## ordered In₀.₂₅Al₀.₇₅P₀.₅Sb₀.₅ (space group Cm), shear strain of +2.25% between the [010] and [001] directions
SevenNet-0 (machine-learned potential) results
remark: without LO-TO splitting
highest Γ-point phonon frequency: 366 cm^-1

## ZnTeO₄ (space group P2/c)
DFT-HSE06 results
remark: without LO-TO splitting
highest Γ-point phonon frequency: 813 cm^-1

## TiRh₂Ge₂ (space group I4/mmm)
PET-OMat-S (machine-learned potential) results
remark: without LO-TO splitting
highest Γ-point phonon frequency: 325 cm^-1

## YSc₃Zn₄ (space group P4/mmm)
SevenNet-0 (machine-learned potential) results
remark: without LO-TO splitting
highest Γ-point phonon frequency: 173 cm^-1

## CuAl3As2Se2 (space group P-4m2)
r2SCAN+D3(BJ)-ATM results
remark: without LO-TO splitting
highest Γ-point phonon frequency: 408 cm^-1

## AsF₃ (space group Pna2₁), pressurized to 3 GPa
rVV10 results
remark: without LO-TO splitting
highest Γ-point phonon frequency: 642 cm^-1

## MoWO5 (space group Amm2)
DFT-PBEsol results
remark: without LO-TO splitting
highest Γ-point phonon frequency: 763 cm^-1

## La₂CuAgGe₂ (space group P6̄m2)
MACE-MPA-0 (machine-learned potential) results
remark: without LO-TO splitting
highest Γ-point phonon frequency: 192 cm^-1

## LuTiNO2 (space group I212121)
MACE-MPA-0 (machine-learned potential) results
remark: without LO-TO splitting
highest Γ-point phonon frequency: 773 cm^-1

## PbTiO₃ (space group P2₁/m), under biaxial strain of -3% in the (100) plane
DFT-PBEsol results
remark: without LO-TO splitting
highest Γ-point phonon frequency: 805 cm^-1
measured: unstrained PbTiO3 (tetragonal perovskite, P4mm): highest zone-centre phonon 626.8 cm⁻¹ (ceramic, 300 K, unpolarised Raman)

## ScInS₂ (space group P6₃/mmc), under biaxial strain of -4.5% in the (0001) plane
PBEsol+D3(BJ)-ATM results
remark: without LO-TO splitting
highest Γ-point phonon frequency: 406 cm^-1

## BaHfSe₃ (space group R3̄c)
DFT-PBEsol results
remark: without LO-TO splitting
highest Γ-point phonon frequency: 261 cm^-1